[SevenNet-0 (machine-learned potential)] Ag2Ge4O9 (Pca21) (remark: without LO-TO splitting): top zone-centre optical mode = 806 cm-1
[DFT (PBEsol)] tetragonal Hf4ZrRh (No. 123), -0.5% uniaxial strain along [001]: density of states within about 0.2 eV of the Fermi energy = 1.021 states/eV per atom, E_strained − E_unstrained = 0.168 meV/atom, stress along the uniaxial loading direction (positive for tension) = -0.328 GPa
[PET-OMat-S (machine-learned potential)] Hf2NiCu3AlGa (P3m1), +2.25% biaxial strain in the (0001) plane, other dimensions held: E_strained − E_unstrained = 14.27 meV/atom, ⟨σ_∥⟩ (tension positive) = 6.444 GPa
[SevenNet-0 (machine-learned potential)] tetragonal CuAgHgSnTe4 (No. 82), +1.5% biaxial strain in the (001) plane: E_strained − E_unstrained = 2.129 meV/atom, ⟨σ_∥⟩ (tension positive) = 0.696 GPa
[r2SCAN meta-GGA] tetragonal V4W (No. 87): density of states within about 0.2 eV of the Fermi energy = 1.330 states/eV per atom
[r2SCAN+D4] delafossite LaCuO2 (No. 166), -0.8% biaxial strain in the (10-10) plane: mean atomic volume = 17.8 Å3/atom; vs experiment: unstrained LaCuO2 (R-3m): volume 18.10 Å³/atom (diffraction)
[r2SCAN meta-GGA] monoclinic Cd5HgS3TeSe2 (No. 8), -1.6% biaxial strain in the (001) plane: mean atomic volume = 27.9 Å3/atom
[PET-OMat-S (machine-learned potential)] monoclinic Sc6Ru3Zn3BC2 (No. 12): mean atomic volume = 16.4 Å3/atom
[DFT (PBEsol)] rhombohedral ordered Ge1.5Si1.5N4 (No. 146), +0.75% biaxial strain in the (0001) plane: static ε_r = 10.6
[HSEsol] trigonal Ta3NbW2C3 (No. 156), P3m1 order with 25% unlike pairs (remark: doubtful: it includes the strain energy of another functional's geometry): energy relative to the P3m1 ordering with 0% unlike pairs = -16.64 meV/atom
[r2SCAN meta-GGA] NbSe2Cl2, ultrathin sheet, +1% uniaxial strain in its plane, at right angles to a shortest lattice vector: E_strained − E_unstrained = 0.536 meV/atom, in-plane uniaxial stress (+ tensile, − compressive) = 0.558 N/m
[DFT-LDA] cubic potassium niobate, -1% uniaxial strain along [001]: mean atomic volume = 12.3 Å3/atom; vs experiment: unstrained KNbO3 (P4mm): volume 12.98 Å³/atom (diffraction)
[r2SCAN meta-GGA] orthorhombic Si2C3 (No. 44): density of states within about 0.2 eV of the Fermi energy = 0.126 states/eV per atom
[HSE06 hybrid DFT] orthorhombic BaSr2CaS4 (No. 65): computed band gap E_g = 3.24 eV
[PBEsol+DMFT] tetragonal Rb3CrO4 (No. 121), on the lattice of K3CrO4: max. long-lived d moment (PM state) = 0.958 Bohr magnetons, largest instantaneous d-electron local moment = 1.775 Bohr magnetons, effective mass enhancement = 2.489
[DFT (PBEsol)] cubic BeZn3S4 (No. 215): hole effective mass m_h* harmonically averaged over directions = 0.453 m₀, G_H = 40.47 GPa, modulus of elasticity (Hill average) = 104.5 GPa, C11 = 118.1 GPa, C12 = 65.88 GPa
[r2SCAN meta-GGA] monoclinic PtRuNiSi3 (No. 6): mean atomic volume = 13.0 Å3/atom
[rev-vdW-DF2] hexagonal ordered GaSe0.75S0.25 (No. 186), at 4.5 GPa: computed band gap E_g = 0.79 eV
[PET-OMAD-S (machine-learned potential)] triclinic Al5P2AsSb2 (No. 1): mean atomic volume = 24.0 Å3/atom
[N12] tetragonal silicon carbide (No. 115), -1% biaxial strain in the (001) plane: density of states within about 0.2 eV of the Fermi energy = 0.174 states/eV per atom, E_strained − E_unstrained = 2.528 meV/atom, ⟨σ_∥⟩ (tension positive) = -3.860 GPa
[SevenNet-l3i5 (machine-learned potential)] ZrPb2 (Fddd): G_H = 23.26 GPa, modulus of elasticity (Hill average) = 62.47 GPa, Poisson's ratio (Voigt–Reuss–Hill average) = 0.343, longitudinal sound speed in the polycrystalline material = 3.102 km s⁻¹, transverse sound velocity v_t of the polycrystalline aggregate = 1.518 km s⁻¹, Debye temperature from elastic constants = 167.7 K
[r2SCAN meta-GGA] rhombohedral Bi2RuAlO6 (No. 148): length of lattice vector a = 5.612 Å, lattice constant c = 12.84 Å, ρ_calc = 9.132 g cm⁻³, average distance from each atom to its closest neighbor = 2.025 Å, shortest Bi–neighbor distance in the first coordination shell = 2.395 Å, longest Bi bond length in the first coordination shell = 2.398 Å
[PET-OMat-S (machine-learned potential)] Pd6Cu2Zn (Fmmm): B_0 = 153 GPa
[r2SCAN meta-GGA] monoclinic ZnCdHg3S2Te3 (No. 6), -1% biaxial strain in the (001) plane: length of lattice vector a = 7.548 Å, b-axis length = 4.341 Å, lattice constant c = 18.28 Å, ρ_calc = 6.869 g cm⁻³, average distance from each atom to its closest neighbor = 2.608 Å, shortest S–neighbor distance in the first coordination shell = 2.323 Å
[r2SCAN meta-GGA] orthorhombic BeMg2SSe2 (No. 44): G_H = 25.05 GPa, modulus of elasticity (Hill average) = 66.27 GPa, Poisson's ratio (Voigt–Reuss–Hill average) = 0.323, longitudinal sound speed in the polycrystalline material = 5.519 km s⁻¹, transverse sound velocity v_t of the polycrystalline aggregate = 2.823 km s⁻¹
[DFT (PBEsol)] cubic Sc3SnO (No. 221): density of states within about 0.2 eV of the Fermi energy = 0.950 states/eV per atom
[r2SCAN meta-GGA] tetragonal Nb5Mo3 (No. 123), -0.8% uniaxial strain along [001]: density of states within about 0.2 eV of the Fermi energy = 0.811 states/eV per atom, E_strained − E_unstrained = 1.110 meV/atom, stress along the uniaxial loading direction (positive for tension) = -2.284 GPa
[r2SCAN meta-GGA] monoclinic La4Zr3ScBi2Sb2 (No. 5): density of states within about 0.4 eV of the Fermi energy = 1.222 states/eV per atom
[PBEsol+DMFT] MoPt3 (Pm-3m), +0.75% biaxial strain in the (001) plane: max. long-lived d moment (PM state) = 0.797 Bohr magnetons, largest instantaneous d-electron local moment = 1.974 Bohr magnetons, effective mass enhancement = 1.390
[DFT-LDA] cubic silicon (No. 221), started as Pm-3m: mean atomic volume = 15.7 Å3/atom; vs experiment: Si (Fd-3m): volume 20.02 Å³/atom (300 K, diffraction)
[HSE06 hybrid DFT] tetragonal scheelite bismuth vanadate (No. 88), -1% uniaxial strain along [001]: length of lattice vector a = 5.125 Å, lattice constant c = 11.52 Å, ρ_calc = 7.113 g cm⁻³, average distance from each atom to its closest neighbor = 1.831 Å, shortest O–neighbor distance in the first coordination shell = 1.710 Å, longest O bond length in the first coordination shell = 1.710 Å; vs experiment: unstrained BiVO4 (pucherite, Pbcn): density 6.69 g/cm³; unstrained BiVO4 (tetragonal scheelite type, I41/a): a = 5.147, c = 11.722 Å
[SCAN+rVV10] tetragonal BaLaFeTaO6 (No. 82): magnetic moment = 0.40 Bohr magnetons per atom